First-principles data

Task: estimate the optB88-vdW result for CaSi2 (space group I4/mmm).
Answer: computed band gap 0.00 eV
As measured, CaSi2 (6-layer polytype, R-3m) has a band gap of 0 eV (metallic, no gap).